RbCuMnTeS in C2221, orthorhombic by LDA (remark: not the ground state) => maximum local spin moment 3.994 Bohr magnetons
TaRhCuNi3 in R3m by GGA-PBEsol => DOS within ~0.4 eV of EF 0.978 states/eV per atom, shear modulus (VRH average) 115.8 GPa, Hill-averaged Young's modulus 301.1 GPa, highest Γ-point phonon frequency of the simulation cell 433.6 cm^-1, mixing energy relative to TaRhNi4 and TaRhCu4 in the F-43m structure 7.723 meV atom⁻¹, polycrystalline Poisson's ratio ν (Hill average) 0.300
TaNi6In in P4/mmm, tetragonal, neutral Ni monovacancy (next to 8 Ni and 4 Ta), 32-atom supercell, referenced to the pure elements by PET-OMat-S (machine-learned potential) => E_form 2.1 eV
Ag2TcI6 in R-3, sheet, 1 layer by vdW-DF3-opt1 (remark: doubtful: it includes the strain energy of another functional's geometry) => E_f -0.3 eV atom⁻¹
Ca6S5 in C2/m, monoclinic, S-site Sb (site 3 of 3), on 1 of 15 sublattice sites by vdW-DF-cx (remark: doubtful: it includes the strain energy of another functional's geometry) => energy of substitution 3.2 eV
Hf2ZrS3Se3 in P31m, trigonal, nanosheet, 2 ML by HSE06+D3 (remark: doubtful: the run may have ended in a false, metastable or unconverged electronic or spin state) => computed Eg 1.4 eV
Mg3Sc2Au2Zn in P-4m2, neutral Zn-on-Au antisite (14-fold site), 32-atom cell by GGA-PBEsol => DOS within ~0.4 eV of EF 0.469 states/eV per atom
Sc2Cr2CSi2 in C2/m, monoclinic, neutral Si on the C site, 28-atom supercell, referenced to the pure elements by mBEEF (remark: doubtful: it includes the strain energy of another functional's geometry) => E_form 2.4 eV
Zn3GaAlN4 in Cc, monoclinic by LDA (remark: doubtful: it includes the strain energy of another functional's geometry) => E_f -0.5 eV atom⁻¹
SnSSe in C2/m, monoclinic, nanosheet, 2 ML by HSE06+D3 => energy of cleavage 0.2 J m⁻²
Ti2AlC in R3m, (11-20) surface, 4.5 Å film by HISS (remark: doubtful: it includes the strain energy of another functional's geometry) => E_surf 2.7 J m⁻²
TaV3Te8 in P-6m2, hexagonal by rVV10 => DOS within ~0.4 eV of EF 0.662 states/eV per atom, spin polarization around the Fermi energy -5.77 %, maximum local spin moment 1.043 Bohr magnetons
ordered RbNa2As0.5P0.5 in Pmm2, orthorhombic by r²SCAN => S-wave velocity of the polycrystalline material 1.935 km s⁻¹, Debye temperature from elastic wave velocities 204.1 K
CaPb2Br6 in C2/m, monoclinic by LDA => atomic volume 31 Å3/atom
HfSn2S2Se4 in P3m1, trigonal, S-site P (next to 3 Hf), on 1 of 8 sublattice sites by rVV10 (remark: doubtful: the moment doesn't fit the electron count, so bands are partly filled on this k-mesh) => total spin moment per cell 0.566 Bohr magnetons, maximum local spin moment 0.104 Bohr magnetons
Ca2Cu3O5 in Cmmm by v2-sregTM => DOS within ~0.2 eV of EF 0.300 states/eV per atom
CrNiP(010) slab in Pnma, orthorhombic, t_film = 5.2 Å by r²SCAN (remark: not the ground state; doubtful) => vacuum work function 4.6 eV
HBiSe2O6 in Cmc21, orthorhombic, nanosheet, 3 ML by SevenNet-l3i5+D3(BJ) (machine-learned potential) => energy of cleavage 0.2 J m⁻²
Bi2Te3 in Cm, monoclinic by rVV10 => shear modulus (VRH average) 15.23 GPa, Hill-averaged Young's modulus 39.35 GPa, polycrystalline Poisson's ratio ν (Hill average) 0.292 [lab value: Bi2Te3 (R-3m): shear modulus 18 GPa (polycrystal, 300 K, resonant ultrasound), Young's modulus 32 GPa]
ZrTaNb6 in Amm2, orthorhombic by HSE06 => DOS within ~0.4 eV of EF 1.173 states/eV per atom
spinel ZnGa2O4 in Fd-3m, cubic by DD-RSH-CAM+SOC => computed largest gap near EF 6.034 eV, computed energy of the lowest unoccupied state relative to the highest occupied state 6.034 eV
SrIn2P2(11-20) slab in R-3m, rhombohedral, t_film = 8.2 Å by HSEsol => electron affinity 2.8 eV
ordered InP0.5Sb0.5 in P3m1, trigonal, neutral In monovacancy (site 5 of 6), supercell of 36 atoms by r²SCAN (remark: doubtful) => total spin moment per cell 0.033 Bohr magnetons, maximum local spin moment 0.004 Bohr magnetons
Cs2AuH5(100) slab in I4mm, tetragonal, t_film = 6.2 Å by GGA-PBEsol => electron affinity 1.3 eV
Pb6S5Se in Pmmm, orthorhombic, S-site Sb (site 3 of 3), on 1 of 10 sublattice sites by LDA (remark: doubtful) => total spin moment per cell 0.040 Bohr magnetons, maximum local spin moment 0.018 Bohr magnetons
Ti3TaWC5 in R3m, rhombohedral, neutral Ta monovacancy, supercell of 40 atoms by r2SCAN+rVV10+SOC => DOS within ~0.4 eV of EF 0.254 states/eV per atom
ZrTeS4 in P2/m, monoclinic, nanosheet, 2 ML by rVV10 => energy of cleavage 0.4 J m⁻²
YNbN2O(010) slab in Pmc21, orthorhombic, t_film = 18.5 Å by GGA-PBEsol => computed Eg 2.0 eV
VW in Pm-3m, cubic, vanadium-site Ti, on 1 of 16 sublattice sites by AM05 => DOS within ~0.4 eV of EF 0.957 states/eV per atom
MoO2Cl2 in Cc, monoclinic by r2SCAN+rVV10 => directionally averaged hole effective mass (harmonic mean) 2.233 m_0
In2SeS in Pmn21, sheet, 1 layer by rVV10 => electron affinity 4.8 eV
Nb3Mo3AgAl in R3, rhombohedral by GGA-PBEsol => DOS within ~0.4 eV of EF 1.055 states/eV per atom